Calculated properties

InGa7P2As6 in Cmm2, neutral Ga interstitial, 32-atom cell / rSCAN / calculated widest band gap in the vicinity of the Fermi level 0.397 eV / calculated HOMO-LUMO gap 0.000 eV
In2GaP3 in P21, neutral P interstitial, 24-atom cell, from the pure elements / DFT-r2SCAN / E_form 3.3 eV
Al₅Ni₂Co₂Ir in P4mm, No. 99 / DFT-PBEsol / average volume per atom 12 Å^3/atom
VMn2Co in Fm-3m, (110) surface, 8.0 Å film / MS-PBEl (remark: doubtful: it includes the strain energy of another functional's geometry) / surface energy γ 2.2 J m⁻²
Na16Ba6N in Im-3m, neutral H interstitial, 46-atom cell, from the pure elements / vdW-DF-cx (remark: doubtful: it includes the strain energy of another functional's geometry) / E_form -0.9 eV
Ni₃TiSi₄ in Pm, No. 6, neutral point defect V_Si (site 2 of 4), 32-atom cell / DFT-r2SCAN / density of states within about 0.4 eV of the Fermi energy 0.517 states/eV per atom
AgPdSrSi₂ in I4̄m2, No. 119, (100) slab, 8.7 Å film / DFT-r2SCAN / calculated band gap 0.0 eV
delafossite CuScO₂ in R3̄m, No. 166, point defect Au_Cu, 12.5% Au / DFT-HSE06 / calculated widest band gap in the vicinity of the Fermi level 3.497 eV / calculated HOMO-LUMO gap 3.497 eV [measured: undoped CuScO2 (3-layer polytype, R-3m): optical gap = 3.88 eV (powder, UV-vis absorption spectra)]
TlKS₃ in Cc, No. 9, point defect P_S (next to 2 S), 1 in 24 / DFT-r2SCAN / total spin moment ms of the cell 1 μB / max. atomic spin moment ms 0.228 μB
Bi2InSbTe6, (010) film, about 10 Å thick (on the ordered crystal's own axes), with V for the outermost Sb / DFT-PBEsol / WF 4.3 eV
pyrite-type SnO₂ in Pa3̄, No. 205 / DD-RSH-CAM / calculated widest band gap in the vicinity of the Fermi level 3.597 eV / calculated HOMO-LUMO gap 3.597 eV [measured: SnO2 (phase not stated): band gap = 3.5 eV (approximate value, undoped n-type)]
SnHgSe in P3m1, No. 156, (112̄0) slab, 10.3 Å film / DFT (LDA) (remark: doubtful: it includes the strain energy of another functional's geometry) / surface energy γ 0.4 J m⁻²